First-principles data

| Formula | Symmetry | Case | Functional | Remark | top zone-centre optical mode [cm-1] | observed |
|---|---|---|---|---|---|---|
| ZrS2 | R-3m, #166 | - | PET-OMAD-S+D3(BJ) (machine-learned potential) | without LO-TO splitting | 333 | ZrS2 (1T trigonal, P-3m1): highest zone-centre phonon 334 cm⁻¹ (300 K, micro-Raman spectroscopy) |
| CdZn3Se3Te | Cm | - | MACE-MPA-0 (machine-learned potential) | without LO-TO splitting | 184 | - |
| W2VC3 | Cm, #8 | - | DFT (PBEsol) | without LO-TO splitting | 736 | - |
| InAl3As2Sb2 | R3m, #160 | - | hybrid DFT (HSE06) | without LO-TO splitting | 365 | - |
| In2Al3P2Sb3 | R3m, #160 | at 2 GPa | PET-OMat-S (machine-learned potential) | without LO-TO splitting | 433 | - |
| Cd5S2SeTe2 | R3m, #160 | - | Stillinger-Weber (force field) | without LO-TO splitting | 354 | - |
| MgSnO3 | P2_1/m, #11 | - | BEEF-vdW | without LO-TO splitting | 677 | - |
| CdAt2 | P4_2/nmc, #137 | - | rVV10 | without LO-TO splitting | 147 | - |
| NaAlAsH | P6_3mc, #186 | at 12 GPa | PBEsol+D3(BJ)-ATM | without LO-TO splitting | 1793 | - |
| TaNi5 | Cmmm, #65 | - | hybrid DFT (HSE06) | without LO-TO splitting | 268 | - |
| RbLi2AsBr6 | R-3, #148 | - | optB88-vdW | without LO-TO splitting | 315 | - |
| Ta2W2Ru | I4/mmm, #139 | - | DFT (PBEsol) | without LO-TO splitting | 204 | - |
| CdY2Ag | P4/mmm, #123 | cell parameters taken from MgY2Ag | PET-MAD-S 1.6 (machine-learned potential) | without LO-TO splitting | 142 | - |
| Mg3TaN3 | Cmcm | +2% biaxial strain in the (100) plane | DFT (r2SCAN) | without LO-TO splitting | 866 | - |
| Sc4AsSb3 | Cmmm, #65 | - | MACE-MPA-0 (machine-learned potential) | without LO-TO splitting | 249 | - |
| FeC2N2S2 | C2/m, #12 | - | r2SCAN+rVV10 | not the ground state; without LO-TO splitting | 2154 | - |
| SiH4 | C2/c, #15 | at 8 GPa | rVV10 | without LO-TO splitting | 2277 | - |
| Mo4GeSn3 | P-43m, #215 | - | DFT (r2SCAN) | without LO-TO splitting | 238 | - |
| CuIn | P6_3/mmc, #194 | -1.5% [1-100] uniaxial strain | hybrid DFT (HSE06) | doubtful: the k-mesh, or the interpolation on it, may be too coarse; without LO-TO splitting | 223 | - |
| Y3Ru2Au | P4/mmm | - | DFT (PBEsol) | without LO-TO splitting | 214 | - |
| NiCu2Pt | P4/mmm | - | PET-OMAD-S (machine-learned potential) | without LO-TO splitting | 246 | - |
| In3GaSb4 | P-4m2, #115 | - | PET-OMAD-S (machine-learned potential) | without LO-TO splitting | 198 | - |
| R-Nb2O5 | - | - | DFT (PBEsol) | without LO-TO splitting | 813 | highest zone-centre phonon 995 cm⁻¹ (N, 298 K) |
| Zr8Sn3Ge | P422, #89 | - | PET-OMat-S (machine-learned potential) | without LO-TO splitting | 248 | - |
| CaCoRuGe2 | I-4m2, #119 | - | PET-OMat-S (machine-learned potential) | without LO-TO splitting | 298 | - |
| SrCaSn2O6 | Imm2, #44 | - | SevenNet-0+D3(BJ) (machine-learned potential) | without LO-TO splitting | 733 | - |
| cubic CaGeO3 perovskite | - | - | DFT (PBEsol) | without LO-TO splitting | 691 | - |
| B4PAs2Sb | R3m, #160 | (11-20)-plane biaxial strain: -0.5% | SevenNet-l3i5 (machine-learned potential) | without LO-TO splitting | 728 | - |
| Na2Pd3O4 | Immm | +1% uniaxial strain along [001] | hybrid DFT (HSE06) | without LO-TO splitting | 614 | - |
| Heusler Co2MnGa | Fm-3m | +2% biaxial strain in the (111) plane, other dimensions held | DFT (PBEsol) | without LO-TO splitting | 264 | Co2MnGa (Fm-3m): highest zone-centre phonon 260 cm⁻¹ (film, room-temperature infrared reflectance and transmittance) |
| BaSiF6 | Fm-3m | - | DFT (PBEsol) | without LO-TO splitting | 688 | - |
| Cd4HgSe5 | R3m, #160 | at 4 GPa | DFT (PBEsol) | without LO-TO splitting | 212 | - |